DFT results

S1 Se3 W2 in P$\bar{3}$m1, #164 by PBE+D3(BJ) → hole mass (harmonic mean over directions) 0.850 m_e
wolframite-type scandium tantalate by SevenNet-0 (machine-learned potential) → volume 12.0 Å³/atom
cubic inverse perovskite Ba$_3$NSb by PBE+D3(BJ) → computed band gap 0.00 eV
Al1 In1 N10 Sc8 in R$\bar{3}$m, #166 by DFT-PBE → computed band gap 0.31 eV
C5 Ta4 Zr1 in R$\bar{3}$m, #166, under 15 GPa pressure by DFT-PBE → lattice constant a 3.147 Å, lattice constant c 38.60 Å, density 13.17 g/cm³, mean distance to the nearest neighbour 2.216 Å, shortest distance from Ta to its first shell of neighbours 2.206 Å, longest distance from Ta to its first shell of neighbours 2.220 Å
CdZnS2 in P3m1 by DFT-PBE → lowest optical phonon at the zone centre (negative if imaginary) 34.21 cm⁻¹
Ge2 N4 Si1 in Cc, #9 by DFT-PBE → lattice constant a 6.807 Å, lattice constant b 9.556 Å, lattice constant c 5.853 Å, density 4.912 g/cm³, mean distance to the nearest neighbour 1.799 Å, β of the conventional cell 125.4 °
Co1 Eu2 Mn2 Si5 in Ibam, #72 by PBE+U → net moment 1.01 μB/atom
Co3 Cu1 in I4/mmm, #139 by DFT-PBE → density of states within about 0.2 eV of the Fermi level 1.296 states/eV per atom, mean Fermi velocity 2.456 10⁵ m/s, spin polarisation near the Fermi level -75.17 %, largest spin moment on one atom 1.733 μB, Drude plasma energy (mean over directions) 6.309 eV, Drude plasma energy (in the basal plane) 6.272 eV
wurtzite silicon carbide, wurtzite starting geometry by WC → computed smallest direct gap 3.883 eV; vs experiment: SiC (cubic, F-43m): smallest direct gap = 6.0 eV (300 K)
Al1 As2 In3 N2 in R3m, #160 by DFT-PBE → density of states within about 0.2 eV of the Fermi level 0.093 states/eV per atom
Hg1 Se2 Zn1 in P3m1, #156 by MACE-MPA-0+D3(BJ) (machine-learned potential) → lowest optical phonon at the zone centre (negative if imaginary) 25.81 cm⁻¹
N2 Nb1 V1 in P$\bar{3}$m1, #164 by DFT (LDA) → density of states within about 0.2 eV of the Fermi level 0.445 states/eV per atom, mean Fermi velocity 2.796 10⁵ m/s, shear modulus (Hill average) 216.8 GPa, Young's modulus (Hill average) 540.6 GPa, elastic constant C11 538.2 GPa, elastic constant C12 257.0 GPa
Bi1 Cs1 O3 in Pm$\bar{3}$m, #221 by DFT-PBEsol → volume 16.4 Å³/atom
Lu2 Ru3 Si5 in Ibam, #72, at the lattice parameters of Lu$_2$Co$_3$Si$_5$ by revPBE → density of states within about 0.4 eV of the Fermi level 0.335 states/eV per atom
yttrium chromite in R$\bar{3}$c, #167, (0001) in-plane biaxial strain of -0.5% by DFT-PBE → net moment 0.00 μB/atom
Hf1 S1 Se3 Ta1, sheet, in-plane strain: +0.8%, biaxial by DFT-PBEsol (remark: doubtful) → work function 5.00 eV
B1 Mo2 N1 Ti4 in P$\bar{3}$m1, #164 by DFT-PBE → density 6.216 g/cm³, mean distance to the nearest neighbour 2.323 Å, lattice constant a 2.957 Å, lattice constant c 14.40 Å, mean distance from the Ti site to its 3 nearest neighbours 2.140 Å
C2 Ge3 Sn3 in R3m, #160 by PET-OMat-S (machine-learned potential) → elastic constant C11 110.1 GPa, elastic constant C12 50.22 GPa, elastic constant C13 23.63 GPa, elastic constant C33 114.0 GPa, elastic constant C44 -7.58 GPa
Ga7 In1 Se8 in P3m1, #156, (0001) in-plane biaxial strain of -3% by MACE-MPA-0+D3(BJ) (machine-learned potential) → volume 24.2 Å³/atom
C2 Mo1 Si1 in P$\bar{4}$m2, #115 by DFT-PBEsol → energy of formation 0.41 eV/atom
Al1 Ga1 N2 in R3m, #160 by GW (G0W0@PBE) → computed band gap 4.09 eV
RbBiSe2 in R-3m by DFT-PBEsol → mean electron mass 0.17 m_e
Hf2S3Se in P3m1 by PBE+D3(BJ) → lattice constant a 3.636 Å, lattice constant c 11.80 Å, density 6.539 g/cm³, mean distance to the nearest neighbour 2.563 Å, shortest distance from Hf to its first shell of neighbours 2.532 Å, longest distance from Hf to its first shell of neighbours 2.668 Å
beta-silicon nitride in P6$_3$/m, #176, (11$\bar{2}$0) in-plane biaxial strain of +0.75% by DFT-PBEsol (remark: without LO-TO splitting) → top optical phonon 1028 cm-1; vs experiment: unstrained Si3N4 (P63/m): highest zone-centre phonon = 1047 cm⁻¹ (Raman)
Co6 Li1 P4 in P$\bar{6}$m2, #187, (11$\bar{2}$0) in-plane biaxial strain of -3% by DFT-PBE → volume 10.8 Å³/atom
4H-carbon by GW (G0W0@PBE) → computed band gap 5.83 eV; vs experiment: C (diamond, Fd-3m): band gap = 5.33 eV
ZrSiO4 in Cmmm by GW (G0W0@PBE) → computed band gap 3.21 eV; vs experiment: ZrSiO4 (body-centred tetragonal, I41/amd): band gap = 6.5 eV (approximate experimental value)
copper indium telluride in C2/m, #12, (100) in-plane biaxial strain of +1% by DFT-PBE → lattice constant a 7.092 Å, lattice constant b 4.191 Å, lattice constant c 7.275 Å, density 7.064 g/cm³, mean distance to the nearest neighbour 2.842 Å, shortest distance from In to its first shell of neighbours 3.074 Å; vs experiment: unstrained CuInTe2 (chalcopyrite, I-42d): density = 6.1 g/cm³
Al1 In1 S3 in P6$_3$/mmc, #194 by SevenNet-0 (machine-learned potential) → bulk modulus 76 GPa
yttrium tantalate in P$\bar{4}$m2, #115 by PET-OMat-S (machine-learned potential) → volume 11.7 Å³/atom; vs experiment: YTaO4 (P2/c): volume = 12.22 Å³/atom (diffraction)
C1 Si7 Sn2 in P1, #1, (001) in-plane biaxial strain of +1.2% by SevenNet-l3i5 (machine-learned potential) (remark: doubtful: it relaxed to a cell whose proportions differ from the given one's by over 8%) → volume 20.6 Å³/atom